* ferroelectric lithium niobate (R3c), +2.25% [0001]/[11-20] shear strain: GGA-PBEsol calculated lowest direct band-gap energy E_dir 3.444 eV [measured: unstrained LiNbO3 (R3c): smallest direct gap = 3.9 eV (single crystal, 298 K, direct transition)]
* triclinic Cs2NaLi2Br5 (P1), -1.5% uniaxial deformation along [100]: PBEsol+D3(BJ) calculated lowest direct band-gap energy E_dir 4.163 eV
* monoclinic C3H6N2S (P21/c): MS1 (remark: doubtful: the cells may differ in a second way, such as a distortion that only some of them made, so their differences needn't come from the stated change) calculated lowest direct band-gap energy E_dir 4.185 eV
* trigonal CaSrSc4O8 (P-31m): SCAN+rVV10 calculated lowest direct band-gap energy E_dir 3.938 eV
* GaAl3BP5 (R3m), +0.5% biaxial strain in the (10-10) plane: GW (G0W0 from PBEsol) calculated lowest direct band-gap energy E_dir 1.750 eV
* tetragonal LaOBr (lanthanum oxybromide) (P4/nmm), using the YOBr cell parameters: TASK calculated lowest direct band-gap energy E_dir 5.000 eV [measured: unstrained LaOBr (P4/nmm): optical gap = 5.35 eV (powder, diffuse reflectance edge)]
* monoclinic Sr3Mg2P4 (C2/m), -1% biaxial strain parallel to (100): r2SCAN0 (remark: doubtful) calculated lowest direct band-gap energy E_dir 1.371 eV
* triclinic C4H5BrIN3 (P-1): r2SCAN+D3(BJ) calculated lowest direct band-gap energy E_dir 2.317 eV
* SrGaSiH (P3m1), +2.4% biaxial strain in the (10-10) plane: HSE06 calculated lowest direct band-gap energy E_dir 1.594 eV, strain energy 7.357 meV atom⁻¹, mean biaxial stress (tension positive) 2.556 GPa
* monoclinic C6Cl3F3 (C2/c): SCAN+rVV10 calculated lowest direct band-gap energy E_dir 4.016 eV
* rhombohedral K3Ag3SbAs (R3m), at a pressure of 6 GPa: HISS calculated lowest direct band-gap energy E_dir 1.550 eV, median optical excitation energy 3.636 eV
* CsPbBr3 (P4/mbm), +1.2% biaxial strain in the (001) plane: DD-RSH-CAM calculated lowest direct band-gap energy E_dir 3.293 eV
* Ag4SiGeSe2Te4 (Cm): GGA-PBEsol (remark: doubtful: the gap is so narrow that the bands may be crossed or inverted) calculated lowest direct band-gap energy E_dir 0.233 eV
* monoclinic In2Al10AsP7Sb4 (Cm): SCAN0 calculated lowest direct band-gap energy E_dir 1.611 eV
* trigonal In4Al2NAs5 (P3m1), -2% biaxial strain parallel to (0001): PBE0 (remark: doubtful: the run may have ended in a false, metastable or unconverged electronic or spin state) calculated lowest direct band-gap energy E_dir 0.582 eV
* SrIn2SnO6 (R-3): HSE06 calculated lowest direct band-gap energy E_dir 3.967 eV